Ga7NP3Bi3 (R3m, #160); r2SCAN+SOC; calculated E_gap 0.0 eV
InGa2N2As (Imm2), +1.5% biaxial strain in the (001) plane, other dimensions held; HSE06; calculated E_gap 0.0 eV
TiZr2HfO8 (Pm, #6), +1% (001) biaxial strain; HSE06; calculated E_gap 5.0 eV
M'-TaYO4; HSE06; calculated E_gap 5.8 eV; vs measured: band gap = 5.1 eV (powder, absorption edge and luminescence excitation)
Bi2Sr4O (I4/mmm, #139), with the lattice vectors of Ca4Bi2O; r²SCAN; calculated E_gap 0.9 eV
Na5BrI4 (I4/mmm, #139); HSE06; calculated E_gap 4.7 eV
Ca2Ba2As2O (I4/mmm, #139); DD-r2SCANH; calculated E_gap 1.5 eV
Cu2CaSiS4 (I-42m, #121), uniaxial [100] strain of -0.8%; GW (G0W0@r2SCAN); calculated E_gap 2.7 eV
InSiS3 (P-31m, #162), -1% (0001) biaxial strain; HSE06+D3; calculated E_gap 2.5 eV
Gd3As2Bi (P-3m1, #164); r²SCAN; calculated E_gap 0.0 eV
TaTl2KO4 (Cm, #8), -0.5% (001) biaxial strain; HSE06; calculated E_gap 3.8 eV
Zn2PdBaSi (I4mm, #107), [110]–[001] shear strain: +3%; HSE06; calculated E_gap 0.0 eV
ScAlO3 (Pmc21), on the lattice of YAlO3; HISS+SOC; calculated E_gap 6.1 eV
Sr2MgPbTe4 (P2/m); HSE06; calculated E_gap 2.3 eV
Ga3Sr3Ge2SbO14 (P321, #150), +1.5% (0001) biaxial strain; DD-RSH-CAM; calculated E_gap 7.0 eV
HfS3 (P21/m, #11), uniaxial [010] strain of -4.5%, laterally clamped; HSE06+D3(BJ); calculated E_gap 1.4 eV; vs measured: unstrained HfS3 (ZrSe3 type, P21/m): optical gap = 2.8 eV (optical absorption)